r2SCAN+rVV10 predicts that nickel orthovanadate (space group P-1) has an average volume per atom of 10.7 Å^3/atom. Experiment gives Ni3V2O8 (Cmce) a volume of 10.65 Å³/atom (diffraction).
DFT (PBEsol) gives FrScTe₂ (space group P6₃/mmc) (remark: doubtful) an average ε∞ of 8.806 and an isotropically averaged refractive index n(λ → ∞) of 2.967.
MACE-MPA-0 (machine-learned potential) predicts that ZrSn₃S₅Se₃ (space group R3m) has a ΔEf of -0.61 eV atom⁻¹.
r2SCAN+D3(BJ)+SOC predicts that dizirconium carbide (space group R-3m) has a calculated band gap of 0.00 eV.